Calculated properties

- calcium palladium aluminum silicide CaPdAlSi in Cmcm: anisotropic Eliashberg theory in PBEsol T_c (aniso. Eliashberg) 0.9 K
- scandium cobalt carbide ScCoC in P42/mmc: r2SCAN enthalpy of formation -0.38 eV per atom
- tantalum oxide TaO2 in P21/c: r²SCAN+rVV10 theoretical band gap 0.26 eV; vs measured: TaO2 (P42/mnm): band gap 0.3 eV (film, spectroscopic ellipsometry)
- sodium zinc antimonide NaZnSb in Pnma: HSE06+D3 average volume per atom 21.9 Å³ per atom; vs measured: NaZnSb (P4/nmm): volume 24.61 Å³/atom (diffraction)
- Na2PbSCl2 in I4/mmm: r2SCAN static dielectric constant κ 110.4
- K3Ba3AsP2 in Cmcm: r²SCAN+rVV10 average volume per atom 31.5 Å³ per atom
- β-ZnC2O4: r²SCAN+rVV10 average volume per atom 10.0 Å³ per atom
- sodium cobalt beryllium hydride NaCoBeH6 in P3m1: PBEsol theoretical min. direct gap 2.16 eV
- francium lanthanum oxide FrLaO2 in P63/mmc: PBEsol, harmonic minimum PBEsol ω_opt at Γ (< 0 if imaginary) 31 cm⁻¹, highest Γ-point phonon frequency without LO-TO splitting (PBEsol) 416 cm⁻¹, min ω_ph(q) over cell-doubling q (PBEsol, < 0 if imaginary) 16 cm⁻¹, GGA-PBEsol frequency of the leading phonon instability (negative, 0 if absent) 0 cm⁻¹, maximum phonon frequency (PBEsol) 446 cm⁻¹, average phonon frequency (PBEsol) 183 cm⁻¹
- Li5BCH2 in P-6m2: r2SCAN theoretical band gap 0.00 eV
- silver platinum chloride Ag2PtCl6 in P-31m: r²SCAN+D4 density 5.24 g/cm³, decomposition energy ΔE_d (compound minus competing phases) 29 meV per atom
- Lu-Ni-Ru compound Lu2NiRu in Fm-3m: PBEsol density 12.13 g/cm³, density of states at the Fermi level 0.49 per eV per atom
- Pd4PtGaAs in P4/mmm: r2SCAN average volume per atom 15.5 Å³ per atom
- KBH4 in P63mc: r²SCAN+rVV10 density 1.33 g/cm³, decomposition energy ΔE_d (compound minus competing phases) 14 meV per atom, E_coh 3.21 eV per atom; vs measured: KBH4 (cubic, Fm-3m): density 1178 kg/m³ (298 K)
- Ba2PoO4 in I4/mmm: r²SCAN+rVV10 density 6.98 g/cm³, decomposition energy ΔE_d (compound minus competing phases) 5 meV per atom, E_coh 4.85 eV per atom
- silver iron selenide AgFeSe2 in P-4m2: r2SCAN splitting between the top two valence bands at the VBM 0.64 eV, minimum energy separation to the next conduction band for states near the CBM 0.05 eV, minimum energy spacing between the highest and second-highest valence bands near the band edge 0.63 eV
- NaAlS2 in R-3m: r2SCAN enthalpy of formation -1.38 eV per atom
- ZnSn4O2(BO3)2 in P-4: r2SCAN density 4.44 g/cm³, decomposition energy ΔE_d (compound minus competing phases) 142 meV per atom, E_coh 5.01 eV per atom
- zirconium nickel silicide ZrNiSi3 in Cmmm: r2SCAN phonon-limited resistivity at 300 K along the most conductive direction (r2SCAN) 27.65 μΩ·cm, r2SCAN electrical resistivity anisotropy ratio (max/min) 2.94, r2SCAN electron-phonon resistivity at 77 K in the Ziman approximation 4.66 μΩ·cm, phonon-limited (1/ρ)(dρ/dT) at T = 300 K from r2SCAN 0.382 % per K, Drude momentum relaxation time at T = 300 K calculated with r²SCAN 12.9 fs, r2SCAN plasma frequency 3.27 eV
- Ta5Mo2B4C4 in Immm: PBEsol minimum plasma frequency over all directions 2.37 eV, ħω_p (largest principal component) 5.11 eV, square root of the Fermi-surface average of v_F² 4.89 10⁵ m/s, ρλ product 14.3 10⁻¹⁶ Ω m², (ρλ)_min (best transport axis) 10.7 10⁻¹⁶ Ω m², ρ × λ (worst-case axis) 38.0 10⁻¹⁶ Ω m²
- Y-Rh-Al compound YRh4Al6 in P-6m2: r2SCAN average volume per atom 16.0 Å³ per atom
- CsKLiGaF6 in F-43m: PBEsol density 4.27 g/cm³
- Pt-Zn-Al compound Pt3ZnAl5 in I-4m2: r²SCAN+rVV10 theoretical band gap 0.00 eV
- calcium palladium silicide CaPd2Si2 in I4/mmm: r2SCAN shear modulus 47 GPa, Young's modulus of elasticity 123 GPa
- TiGeO4 in Cmmm: r2SCAN theoretical min. direct gap 1.71 eV
- CdI2-type PdTe2: r2SCAN magnetization M 0.00 μB per atom
- K2NaIrF6 in Fm-3m: r²SCAN+rVV10 enthalpy of formation -2.56 eV per atom
- RbMg2Ta3O10 in P4/mmm: r2SCAN effective mass of electrons 0.58 m_e
- protactinium antimonide PaSb in R-3m: r2SCAN magnetization M 0.00 μB per atom
- sodium lithium zinc selenide NaLiZnSe2 in I-4m2: DD-r²SCANH with spin-orbit coupling theoretical band gap 3.01 eV
- calcium lead iodide CaPb2I6 in P-31m: r²SCAN+rVV10 enthalpy of formation -1.10 eV per atom
- Be-Zn compound Be2Zn in Fd-3m: r2SCAN density 4.70 g/cm³, decomposition energy ΔE_d (compound minus competing phases) 43 meV per atom, E_coh 2.98 eV per atom, density of states at the Fermi level 0.11 per eV per atom